Crystal  Symmetry  System  Method  Calculated direct band gap [eV]  measured
Tl2CdSnSe4  I-42m  on the r2SCAN+rVV10 structure  HLE17  1.36  band gap 1.39 eV (optical)